{"formula": "B19 IrMo", "case": "under uniaxial strain of -1% in the [010] direction", "xc": "SevenNet-0 (machine-learned potential)", "V/N [Å³ per atom]": 15.0, "measured": "unstrained IrMo (Pmma): volume = 14.64 Å³/atom (diffraction)"}